Computed values

formula	space group	case	method	remark	result	measured
C40 chromium disilicide	-	-0.5% [0001] uniaxial strain	PBEsol	without LO-TO splitting	maximum zone-center phonon frequency (no LO-TO splitting) 487 cm^-1	CrSi2 (P6222): highest zone-centre phonon 456 cm⁻¹ (the highest Raman-active mode, at 295 K, by Raman spectroscopy, on a single crystal)
TaCo2Al5	I4/mmm	at 3 GPa	HSE06	-	average DOS within approximately ±0.2 eV of the Fermi level 0.099 states/eV per atom	-
LaCuF6	#166	-	BLYP	-	largest on-site spin moment 0.000 Bohr magnetons	-
B4N2PSb	#8	(100) biaxial strain, ε = -3%	r2SCAN+rVV10	-	unit-cell parameter a 13.74 Å; b-axis lattice constant 2.583 Å; c 5.187 Å; mass per unit volume 4.241 g/cc; average distance from each atom to its closest neighbor 1.621 Å; minimum first-shell coordination distance d_min of B 1.407 Å	-